1. In6As5Sb (space group Cm): PET-OMat-S (machine-learned potential) lowest optical phonon at the zone centre (negative if imaginary) 31.54 cm⁻¹
2. AlGa₂Sb₃ (space group Imm2, orthorhombic), +3% uniaxial strain along [100], other dimensions held: PBE (remark: without LO-TO splitting) top optical phonon 289 cm⁻¹
3. hexagonal Ni₂Si, at 6 GPa: vdW-DF-cx density of states within about 0.2 eV of the Fermi level 0.554 states/eV per atom
4. tetragonal perovskite BaO₃Ti, +3% biaxial strain in the (110) plane: PBEsol calculated smallest direct gap 2.163 eV [measured: unstrained BaO3Ti (tetragonal, P4mm): smallest direct gap = 3.13 eV (single crystal, 298 K, from k^2 extrapolation, optical absorption edge)]
5. CuMg₂ (space group Fddd, orthorhombic), +1% uniaxial strain along [010]: r²SCAN volume 17.8 Å³ per atom [measured: unstrained CuMg2 (Fddd): volume = 18.22 Å³/atom (diffraction)]
6. BiKMg (space group P4/nmm, tetragonal), +1.5% shear strain between [100] and [001]: PBE mean distance to the nearest neighbour 3.236 Å, shortest distance from Bi to its first shell of neighbours 3.015 Å, longest distance from Bi to its first shell of neighbours 3.025 Å
7. PtS₂Se₂Zr, 2D sheet, +1.6% biaxial strain in its plane: GFN1-xTB (tight binding) (remark: doubtful) mean electron mass 0.65 electron masses
8. GeP₄Si₂Zn (space group I4̄, tetragonal): PBE energy of formation -0.10 eV per atom
9. BiCs₂Pb₃ (space group R3̄m, rhombohedral): revPBE (remark: doubtful) density of states within about 0.2 eV of the Fermi level 0.588 states/eV per atom
10. Al₄AsP₂Sb (space group P4̄2m, tetragonal): SevenNet-0 (machine-learned potential) shear modulus (Hill average) 31.22 GPa, Young's modulus (Hill average) 82.23 GPa, elastic constant C11 103.1 GPa, elastic constant C12 58.94 GPa, elastic constant C13 60.24 GPa, elastic constant C33 108.5 GPa
11. CuO₂Sn, 2D sheet, +0.8% uniaxial strain in its plane, at right angles to a shortest lattice vector: PET-OMAD-S (machine-learned potential) energy relative to the unstrained cell 0.387 meV/atom, uniaxial stress, positive in tension 0.419 N/m
12. Cr₈MnNi₃O₁₆ (space group Pmm2, orthorhombic): r²SCAN net moment 0.11 μB per atom